With revTPSS, we obtain for PtRh3La2 in R-3m, No. 166 a DOS within ~0.2 eV of E_F of 0.573 states/eV per atom. With PBEsol, we obtain for Mo6W in R-3m, No. 166 (remark: without LO-TO splitting) a highest optical phonon frequency at Γ of 233 cm⁻¹. Calculations on AlCo2Zr in I4/mmm, No. 139 with LDA yield a total magnetic moment per atom of 0.19 Bohr magnetons per atom. In the lab, AlCo2Zr (Fm-3m) shows a saturation moment per atom of 0.1975 μB. Calculations on Mg3BeSTe3 in R3m, No. 160 with PET-OMat-S (machine-learned potential) yield a bulk modulus B of 43 GPa.